Computed values

formula; space group; case; measured; theory; result
halite (NaCl); -; -; band gap = 8.5 eV (rock-salt, approximate); LDA; calculated minimum direct energy gap 5.082 eV
Ba2SBr2; R-3m; on the lattice of Pb2SBr2; -; HSE06; calculated minimum direct energy gap 4.001 eV
rutile-type NiF2; -; -; band gap = 9.0 eV; WC; calculated minimum direct energy gap 1.194 eV
PbSn2Mg2Te5; I4mm; +3% uniaxial strain along [110], other dimensions held; -; M06-SX; calculated minimum direct energy gap 1.048 eV
Tl2H4AsPO8; C2; -; -; HSE06; calculated minimum direct energy gap 5.675 eV
Ta3V3N10; Amm2; -0.5% biaxial strain in the (001) plane; -; PBEsol; calculated minimum direct energy gap 0.442 eV
alpha-Ga2O3; R-3c; -; smallest direct gap = 5.3 eV (α (corundum)); B3PW91; calculated minimum direct energy gap 5.079 eV
S; C2/c; -; -; TPSSh; calculated minimum direct energy gap 3.211 eV
tetragonal CHN; I4mm; at 4 GPa; -; rev-vdW-DF2; calculated minimum direct energy gap 5.594 eV
Na3BrI2; Imm2; -; -; B3PW91; calculated minimum direct energy gap 5.194 eV
C4H6N2S4; P-1; at 1 GPa; -; HSE06+D3; calculated minimum direct energy gap 2.026 eV
LaAlTiO5; C2/c; -3% biaxial strain in the (001) plane; -; HSE06; "calculated minimum direct energy gap 5.313 eV; orientationally averaged effective hole mass (harmonic average) 2.708 mₑ; E_strained − E_unstrained 20.67 meV per atom; average of the two in-plane principal stresses (tension taken as positive) -8.757 GPa"
Ba2ZnS3; Pnma; -; band gap = 3.18 eV (powder, optical absorption spectrum); GW (G₀W₀@r2SCAN); calculated minimum direct energy gap 3.261 eV
ordered Mg0.4Cd0.4Zn0.2S; Cm; -; -; B1WC; calculated minimum direct energy gap 3.024 eV
ordered Sn0.5Ge0.5O2; Cmmm; -; -; HSE06; calculated minimum direct energy gap 2.929 eV
PSF3; Pmn21; at 2 GPa; -; DD-r2SCANH; calculated minimum direct energy gap 8.610 eV